| Formula | Symmetry | Case | Theory | Volume [A^3/atom] | measured |
|---|---|---|---|---|---|
| Al1 Mn1 Os1 | P4/nmm, #129 | -2% axial strain in the [100] direction | r²SCAN | 12.4 | - |
| wurtzite ZnS | P63mc | - | vdW-DF3-opt2 | 19.6 | volume = 19.81 Å³/atom (diffraction) |